Computed values

formula	space group	case	theory	remark	result	experiment
palladium dioxide	#186	biaxially strained by +1.5% in the (0001) plane	r2SCAN+D3(BJ)	doubtful: two programs disagree under rev-vdW-DF2	lattice thermal conductivity in the c direction at 300 K 4.590 W/m-K	-
In3Al2P3As2	#44	-	DFT (r2SCAN)	-	density 4.346 g/cc; mean NN distance 2.481 Å; a-axis lattice constant 4.106 Å; cell length b 4.106 Å; length of lattice vector c 29.07 Å; ⟨dNN⟩ (Al site, 4-fold coordination) 2.437 Å	-
Cd5Se4Te	R3m	-	DFT (r2SCAN)	-	hole effective mass (harmonic mean over directions) 0.280 mₑ	-
TlAsSe2	R3m	on the lattice of TlAsTe2	hybrid DFT (HSE06)	without LO-TO splitting	highest phonon wavenumber at q = 0 (without LO–TO splitting) 188 1/cm	-
BeHg2S3	Imm2	-	DFT-PBEsol	-	E_form -0.5 eV per atom	-
TaZrS3Te	P3m1	on the lattice of TaMoS3Te	HSE06+D3(BJ)	-	density of states within about 0.2 eV of the Fermi energy 0.795 states/eV per atom	-
Cs2MgC2O6	#166	-	HSE06+BSE	-	binding energy of the first direct exciton 2.082 eV; real part of the complex refractive index at 589 nm with excitonic effects 1.710	-
Na2YBiTe4	P2/m	+2% biaxial strain in the (100) plane	GW (G0W0 from r2SCAN)	-	calculated minimum direct band gap 2.219 eV	-
SnPbSi	#164	-	SCAN+rVV10	-	calculated band gap 0.0 eV	-
KLiTl2O2	#8	-	DFT (r2SCAN)	-	minimum optical phonon frequency ω_min at the Γ point (imaginary modes negative) 52.39 1/cm; average high-frequency dielectric constant 4.542; polarization-averaged long-wavelength refractive index 2.131	-
CrSnO4	#65	-	SOGGA	-	volume 11 Å³/atom	-
BeZn4S4Se	Imm2	-	PET-OMat-S (machine-learned potential)	without LO-TO splitting	highest phonon wavenumber at q = 0 (without LO–TO splitting) 535 1/cm	-
ZrAg5	#65	fixed ZrPd5 cell	r2SCAN+rVV10	-	density of states within about 0.2 eV of the Fermi energy 0.602 states/eV per atom	-
CaLaZnSbO6	#8	-	DFT-PBEsol	doubtful	hole effective mass (harmonic mean over directions) 0.988 mₑ	-
Sb4S2Te3Se	#6	-	r2SCAN+D3(BJ)	-	hole effective mass (harmonic mean over directions) 0.203 mₑ; largest normal-mode wavenumber at the simulation cell's Brillouin-zone center 216.3 1/cm; alloy formation enthalpy from the R-3m parent compounds Sb2STe2 and Sb2SSe2 2.248 meV per atom	-
GaAl3P2Sb2	P-4m2	-	DFT (LDA)	doubtful: it includes the strain energy of another functional's geometry	E_form -0.3 eV per atom	-
KCdSbBr5Cl	P1	-	SCAN+rVV10	doubtful	hole effective mass (harmonic mean over directions) 3.281 mₑ	-
Na2TiCrSe4	P2/m	-	hybrid DFT (HSE06)	-	E_form -1.2 eV per atom	-
Sc3Pd2Ni	#123	-	DFT (r2SCAN)	-	volume 17 Å³/atom	-
Na7TaO6	#146	-	DFT-PBEsol	-	E_form -1.8 eV per atom	-
Al5P2As2Sb	R3m	-	DFT-PBEsol	-	minimum optical phonon frequency ω_min at the Γ point (imaginary modes negative) 44.22 1/cm	-
LaLi4In	#65	-	hybrid DFT (HSE06)	-	density of states within about 0.2 eV of the Fermi energy 0.485 states/eV per atom; polycrystalline shear modulus in the Voigt-Reuss-Hill approximation 16.73 GPa; E_VRH 41.92 GPa; νH 0.253; vL (polycrystal) 3.831 km/s; speed of sound (shear waves, polycrystal) 2.202 km/s	-
monoclinic Ba2BiTaO6	-	biaxially strained by +2% in the (100) plane	hybrid DFT (HSE06)	-	calculated band gap 3.5 eV	Ba2BiTaO6 (R-3): band gap = 3.2 eV (film, 40 nm, optical absorption)
Tl2MoO2S2	C2/c	-	DFT (LDA)	doubtful	effective mass of electrons 1.55 mₑ	-
cadmium cyanamide	#166	under uniaxial strain of +1.5% in the [11-20] direction	HISS	-	calculated minimum direct band gap 4.285 eV	-
MgLaY	#107	-	SOGGA	-	E_form -0.1 eV per atom	-
Cu2ZnCl4	P-42m	-	hybrid DFT (HSE06)	-	E_form -0.9 eV per atom	-
Sr3La2O5Te	#123	-	SevenNet-l3i5 (machine-learned potential)	doubtful: it relaxed to a cell whose proportions differ from the given one's by over 8%	E_form -2.7 eV per atom	-
Pd2CuIn	P4/mmm	-	HSE12s	-	calculated band gap 0.0 eV	-
YInO3	Pnma	+1.6% biaxial strain in the (010) plane	DFT (r2SCAN)	-	maximum first-shell In–neighbour separation r_max 2.186 Å; out-of-plane strain ε⊥ for the (010) orientation -2.127 %	-
Ti2S	#164	fixed Zr2S cell	DFT-PBEsol	doubtful	300 K lattice-scattering resistivity in the basal plane 121.8 uOhm cm; phonon resistivity ρph parallel to c at T = 300 K 89.04 uOhm cm; EPC constant λ 0.224; electron mean free path λ (300 K) 4.254 nm	unstrained Ti2S (Pnnm): resistivity = 300 μΩ cm (293 K)
ZrVNb2N4	#25	fixed ZrTaNb2N4 cell	PBEsol+DMFT	-	largest local d moment surviving at long times in the paramagnet 0.284 μ_B; maximum equal-time d-shell moment 1.742 μ_B; quasiparticle mass renormalization 1.204	-